compound  symmetry  system  functional  remark  result  experimental value
Pb₂SrIrO₆  Fm3̄m  -  DFT (PBEsol)  -  N(E) within ~0.2 eV of EF 0.568 states/eV per atom  -
MgCuZn₂O₄  Cm  -  DFT (PBEsol)  -  total magnetic moment per atom 0.12 Bohr magnetons per atom  -
Mg₂LaSbO₆  R3̄  -  DFT (PBE)  -  electron band mass 0.46 m₀  -
fergusonite LaNbO4  C2/c  +1.5% biaxial strain in the (001) plane  HSE06@PBE  -  calculated lowest direct bandgap 5.868 eV  unstrained LaNbO4 (monoclinic fergusonite, C2/c): band gap 4.35 eV (powder, UV-vis diffuse reflectance)
CaPd5  P6/mmm  -1.6% biaxial strain in the (0001) plane  SevenNet-0 (machine-learned potential)  -  E_strained − E_unstrained 5.181 meV atom⁻¹; average of the two in-plane principal stresses (tension taken as positive) -2.916 GPa  -
rutile germanium dioxide  P4₂/mnm  +2.25% biaxial (110) strain at constant perpendicular cell length  rigid-ion Morse (force field)  without LO-TO splitting  highest-frequency Γ mode without LO–TO splitting 921 cm^-1  unstrained GeO2 (rutile, P42/mnm): highest zone-centre phonon 870 cm⁻¹ (single crystal, B2g, Raman)
NaFeSn₂O₆  C2/c  +1.6% biaxial (001) strain at constant perpendicular cell length  r2SCAN meta-GGA  not the ground state  largest atomic spin magnetic moment 4.124 μB; E_strained − E_unstrained 3.655 meV atom⁻¹; average of the two in-plane principal stresses (tension taken as positive) 2.878 GPa  -
Sc3InN4  C2/m  -  DFT (PBE)  -  d_min(In–first shell) 2.337 angstrom; longest In–neighbour distance in the first coordination sphere 2.346 angstrom  -
ZnFe₂S₄  Fd3̄m  -  DFT (PBEsol)  -  E_f -0.55 eV atom⁻¹  -
ordered Nb₀.₅Ta₀.₅W  P2/m  biaxial ε∥ = -1.6%, (001) plane  DFT (PBE)  doubtful  E_strained − E_unstrained 8.323 meV atom⁻¹  -
In2AlP2Sb  Imm2  -  HSE06@PBE  -  calculated lowest direct bandgap 0.961 eV  -
InTlSe₂  I4/mcm  biaxial ε∥ = +1.5%, (001) plane  DFT-LDA  -  unit-cell parameter a 7.672 angstrom; c lattice constant 6.861 angstrom; D_calc 7.849 g/cc; average distance from each atom to its closest neighbor 2.854 angstrom; d_min(In–first shell) 3.266 angstrom; longest In–neighbour distance in the first coordination sphere 3.836 angstrom  unstrained InTlSe2 (TlSe type, I4/mcm): a = 8.084, c = 6.844 Å (298 K, X-ray powder diffraction); unstrained InTlSe2 (tetragonal, I4/mcm): density 7.18 g/cm³ (single crystal, 293 K)
YScIn₂N₄  Pmm2  -  optB88-vdW  -  V/N 13.2 Å³/atom  -
TiHfSi  P6₃/mmc  -  DFT (PBEsol)  without LO-TO splitting  highest-frequency Γ mode without LO–TO splitting 349 cm^-1  -
Fe₃Co₃PtNi₅  Pm  [001] axis strained uniaxially by +2.4%  DFT-LDA  -  total magnetic moment per atom 1.35 Bohr magnetons per atom  -
VMo2CrN4  P-6m2  on the lattice of TaMo2CrN4  r2SCAN meta-GGA  doubtful  N(E) within ~0.2 eV of EF 0.503 states/eV per atom  -
RuNb₄VN₆  P3m1  -  DFT (PBE)  -  N(E) within ~0.4 eV of EF 0.534 states/eV per atom  -
Na2Cr3BiO8  R-3m  -  PBE+U  -  calculated k-mesh bandgap (can be wider than the actual bandgap, values under 0.1 eV given as 0) 0.74 eV  -
tin carbide (SnC)  P3m1  -  DFT-LDA  -  V/N 15.6 Å³/atom  -
ordered Sc₀.₅In₀.₅N  Cm  -  revTPSS  doubtful: it includes the strain energy of another functional's geometry  E_f -0.75 eV atom⁻¹  -
rubidium nickel fluoride (RbNiF₃)  Pm3̄m  -  DFT-LDA  -  shear modulus (VRH average) 51.85 GPa; Young's modulus (Voigt–Reuss–Hill average) 133.6 GPa; largest normal-mode wavenumber at the simulation cell's Brillouin-zone center 458.6 cm^-1; largest atomic spin magnetic moment 1.439 μB; Poisson's ratio (Hill) 0.288; longitudinal sound velocity vl (polycrystalline) 5.686 km/s  -
barium metaplumbate (BaPbO₃)  Imma  uniaxially strained by -1.5% along [100], zero transverse strain  r2SCAN meta-GGA  doubtful: the gap is so narrow that the bands may be inverted  directionally averaged hole effective mass (harmonic mean) 0.632 m₀  -
Cd2Zn2S3Se  P3m1  -  Stillinger-Weber (force field)  -  compression modulus 74 GPa  -
GaB₃SbAs₃  Ima2  -  MACE-MPA-0 (machine-learned potential)  -  compression modulus 90 GPa  -
BiGe2SbS5  -  sheet, +0.75% biaxial strain in its plane  r2SCAN meta-GGA  doubtful  ionization energy 5.71 eV  -
Cd₂ZnN₂  I4/mmm  -  PET-MAD-S 1.6 (machine-learned potential)  -  E_f 0.29 eV atom⁻¹  -
Ca₃BaO  Pm3̄m  -  MACE-MPA-0 (machine-learned potential)  -  V/N 30.1 Å³/atom  -
In₂Al₂PAs₃  Cm  -  HSE06@PBE  -  calculated lowest direct bandgap 1.588 eV  -
BaSrHfTiO₆  F4̄3m  -  DFT (PBEsol)  -  V/N 13.2 Å³/atom  -
Cu₂CdSnO₄  C2/m  biaxial ε∥ = +0.75%, (001) plane  r2SCAN meta-GGA  -  E_strained − E_unstrained 1.023 meV atom⁻¹; average of the two in-plane principal stresses (tension taken as positive) 1.704 GPa  -
inverse spinel cadmium indate  Imma  biaxial ε∥ = +1.5%, (001) plane  MS2  -  calculated lowest direct bandgap 0.294 eV  -
FeCo₄Ni  P3m1  biaxial ε∥ = -0.5%, (0001) plane  SevenNet-0 (machine-learned potential)  -  E_strained − E_unstrained 0.380 meV atom⁻¹; average of the two in-plane principal stresses (tension taken as positive) -1.186 GPa  -